{"compound": "SbTeSe4", "space_group": "C2/m", "method": "r2SCAN+D3(BJ)", "density [g/cm³]": 5.787, "mean distance to the nearest neighbour [Å]": 2.793}
{"compound": "face-centered cubic Ar", "method": "HSE06+D3", "density [g/cm³]": 1.503, "mean distance to the nearest neighbour [Å]": 3.966, "lattice constant a [Å]": 5.609, "mean distance from the Ar site to its 12 nearest neighbours [Å]": 3.966, "measured": "density = 1.771 g/cm³ (fcc, 0 K), a = 5.31 Å (fcc)"}
{"compound": "HfTaW₂Si₄", "space_group": "No. 47", "method": "DFT-r2SCAN", "density [g/cm³]": 11.41, "mean distance to the nearest neighbour [Å]": 2.581, "lattice constant a [Å]": 3.392, "lattice constant b [Å]": 4.593, "lattice constant c [Å]": 7.840, "mean distance from the Ta site to its 4 nearest neighbours [Å]": 2.558}
{"compound": "NbSnSSe3", "space_group": "Cm", "method": "r2SCAN+rVV10", "density [g/cm³]": 5.456, "mean distance to the nearest neighbour [Å]": 2.546, "lattice constant a [Å]": 13.63, "lattice constant b [Å]": 3.668, "lattice constant c [Å]": 6.662, "β of the conventional cell [°]": 118.6}
{"compound": "SrPbH₆", "space_group": "No. 148", "method": "DFT-r2SCAN", "density [g/cm³]": 5.254, "mean distance to the nearest neighbour [Å]": 2.024, "lattice constant a [Å]": 6.986, "lattice constant c [Å]": 6.750, "mean distance from the H site to its first shell of neighbours [Å]": 1.945}
{"compound": "Ba₂PdO₃", "space_group": "No. 71", "method": "DFT-r2SCAN", "density [g/cm³]": 6.784, "mean distance to the nearest neighbour [Å]": 2.258, "lattice constant a [Å]": 3.844, "lattice constant b [Å]": 4.104, "lattice constant c [Å]": 13.31, "mean distance from the Ba site to its 7 nearest neighbours [Å]": 2.768, "measured": "a = 3.836, b = 4.08, c = 13.335 Å (powder X-ray diffraction, on the paper's own axes)"}
{"compound": "Rb2CaH4", "space_group": "I4/mmm", "method": "DFT-PBEsol", "density [g/cm³]": 2.487, "mean distance to the nearest neighbour [Å]": 2.419, "lattice constant a [Å]": 4.438, "lattice constant c [Å]": 14.58, "mean distance from the Ca site to its 6 nearest neighbours [Å]": 2.240, "measured": "a = 4.507, c = 14.863 Å (diffraction)"}
{"compound": "SrV₂Al₉", "space_group": "No. 191", "method": "DFT-r2SCAN", "density [g/cm³]": 3.499, "mean distance to the nearest neighbour [Å]": 2.675, "lattice constant a [Å]": 9.013, "lattice constant c [Å]": 2.917, "mean distance from the V site to its 9 nearest neighbours [Å]": 2.664}
{"compound": "CoNi₂Si₂", "space_group": "No. 139", "method": "DFT-r2SCAN", "density [g/cm³]": 6.237, "mean distance to the nearest neighbour [Å]": 2.345, "lattice constant a [Å]": 3.460, "lattice constant c [Å]": 10.34, "mean distance from the Co site to its 8 nearest neighbours [Å]": 2.698}
{"compound": "Si₉C₇", "space_group": "No. 156", "method": "r2SCAN+rVV10", "density [g/cm³]": 3.107, "mean distance to the nearest neighbour [Å]": 1.884, "lattice constant a [Å]": 2.830, "lattice constant c [Å]": 25.96, "mean distance from the Si site to its first shell of neighbours [Å]": 2.356}
{"compound": "Lu5TiZn6", "space_group": "Immm", "method": "DFT-r2SCAN", "density [g/cm³]": 9.188, "mean distance to the nearest neighbour [Å]": 2.898, "lattice constant a [Å]": 4.828, "lattice constant b [Å]": 6.800, "lattice constant c [Å]": 14.48, "mean distance from the Lu site to its 14 nearest neighbours [Å]": 3.157}
{"compound": "La₃Sn₄Ge₂", "space_group": "No. 12", "method": "DFT-r2SCAN", "density [g/cm³]": 6.837, "mean distance to the nearest neighbour [Å]": 2.946, "lattice constant a [Å]": 12.51, "lattice constant b [Å]": 4.251, "lattice constant c [Å]": 11.04, "β of the conventional cell [°]": 120.9}